Q: What does MACE-MPA-0 (machine-learned potential) give for BaSrHf2O6 (space group Cmmm)?
A: The Voigt–Reuss–Hill shear modulus is 94.00 GPa, the E_Hill is 234.2 GPa, the νH is 0.246, the isotropic aggregate VP is 5.992 km s⁻¹, the transverse sound velocity vt of the polycrystalline aggregate is 3.479 km s⁻¹ and the Debye characteristic temperature from elastic data is 471.4 K.

Task: estimate the PET-OMAD-S (machine-learned potential) result for MoWO4 (space group No. 7).
Answer: Voigt–Reuss–Hill shear modulus 113.7 GPa, E_Hill 299.6 GPa and highest Γ-point phonon frequency of the simulation cell 772.1 cm-1

Q: What does MEAM (force field) give for MgAl7 (space group No. 166)?
A: The Voigt–Reuss–Hill shear modulus is 27.93 GPa, the E_Hill is 74.08 GPa, the elastic constant C11 is 105.3 GPa, the elastic constant C12 is 50.69 GPa, the elastic constant C13 is 53.29 GPa and the elastic constant C33 is 114.7 GPa.

Task: estimate the PET-MAD-S 1.6+D3(BJ) (machine-learned potential) result for Ga3Al3As2PSb3 (space group No. 157).
Answer: Voigt–Reuss–Hill shear modulus 34.79 GPa, E_Hill 88.28 GPa, highest Γ-point phonon frequency of the simulation cell 373.4 cm-1, energy relative to the composition-weighted average of GaAlAsSb and GaAlPSb in their P3m1 forms -1.642 meV per atom, νH 0.269 and Vickers hardness predicted by an empirical model 5.254 GPa

Q: What does PET-OMat-S (machine-learned potential) give for PtNi4Al5 (space group No. 123)?
A: The Voigt–Reuss–Hill shear modulus is 61.62 GPa, the E_Hill is 164.2 GPa, the elastic constant C11 is 198.1 GPa, the elastic constant C12 is 142.8 GPa, the elastic constant C13 is 146.5 GPa and the elastic constant C33 is 202.3 GPa.
In experiments on PtNi4Al5 (alloy, Pm-3m), the Young's modulus is 184 GPa (scanning acoustic microscopy and depth-sensing indentation).

Q: What does PET-OMat-S+D3(BJ) (machine-learned potential) give for Bi4Sb2Te9 (space group No. 12)?
A: The Voigt–Reuss–Hill shear modulus is 16.55 GPa, the E_Hill is 43.07 GPa and the νH is 0.301.

Task: estimate the MACE-MPA-0 (machine-learned potential) result for PtCuAl2 (space group P21).
Answer: Voigt–Reuss–Hill shear modulus 52.94 GPa, E_Hill 142.6 GPa, νH 0.347, isotropic aggregate VP 4.954 km s⁻¹, transverse sound velocity vt of the polycrystalline aggregate 2.399 km s⁻¹ and Debye characteristic temperature from elastic data 332.2 K

Task: estimate the PET-MAD-S 1.6 (machine-learned potential) result for GaAlAsSb (space group R3m).
Answer: Voigt–Reuss–Hill shear modulus 33.83 GPa, E_Hill 85.19 GPa, elastic constant C11 109.0 GPa, elastic constant C12 36.55 GPa, elastic constant C13 29.57 GPa and elastic constant C33 121.4 GPa